DFT results

formula & space group & case & functional & remark & average volume per atom [Å³ per atom] & lab value \\
\hline
Ca2Mg2AsSe2Cl & Imm2 & - & PBE0 & - & 24 & - \\
Al₅N₂P₂As & Imm2 & - & DFT (LDA) & - & 16 & - \\
cubic InN & - & - & AM05 & - & 16 & InN (P63mc): volume 15.39 Å³/atom (diffraction) \\
Cu2TlGaS4 & I-4 & - & MACE-MPA-0 (machine-learned potential) & - & 21 & - \\
Cu₃P & Pm3̄m & - & HSEsol & - & 21 & Cu3P (P63cm): volume 12.61 Å³/atom (diffraction) \\
InAl₂N₃ & I4̄m2 & -3% [110] uniaxial strain & PET-MAD-S 1.6 (machine-learned potential) & - & 12 & - \\
YAsO3 & R3m & - & SCAN+rVV10 & - & 17 & - \\
Y₃AgAl₃Si₂ & P6̄2m & - & hybrid DFT (HSE06) & - & 20 & - \\
CaLaPTe & R3m & - & DFT (LDA) & - & 28 & - \\
YZrN₂ & P4/mmm & - & MACE-MPA-0 (machine-learned potential) & - & 13 & - \\
AuPdSb & P2₁3 & - & DFT-PBEsol & - & 20 & - \\
Zn2STe & P3m1 & - & MACE-MPA-0 (machine-learned potential) & - & 25 & - \\
Cu3S2 & R32 & - & MACE-MPA-0 (machine-learned potential) & - & 16 & - \\
SrAgAs & P-6m2 & - & r2SCAN+D3(BJ) & - & 25 & SrAgAs (P63/mmc): volume 24.55 Å³/atom (diffraction) \\
K2YScTe4 & P2/m & - & PBEsol+D3(BJ)-ATM & - & 31 & - \\
TaSnSSe₃ & P3m1 & - & optB88-vdW & - & 24 & - \\
CuPdAs & P4/nmm & - & HISS & - & 15 & - \\
MgHgZn₂Se₄ & P4̄m2 & - & HISS & - & 25 & - \\
Ba3Zn3SbAs2H3 & R3 & - & TM & doubtful: the cell isn't fully relaxed & 21 & - \\
ZrNiGeSi & Pmn21 & - & AM05 & - & 15 & - \\
RbKO & F4̄3m & - & LAK & - & 24 & - \\
MgPb₃Sn₂Te₆ & C2/m & - & DFT-PBEsol & - & 31 & - \\
chalcopyrite CdSnSb₂ & - & - & hybrid DFT (HSE06) & - & 35 & - \\
Li₂HgSiSe₄ & I4̄2m & - & hybrid DFT (HSE06) & - & 24 & - \\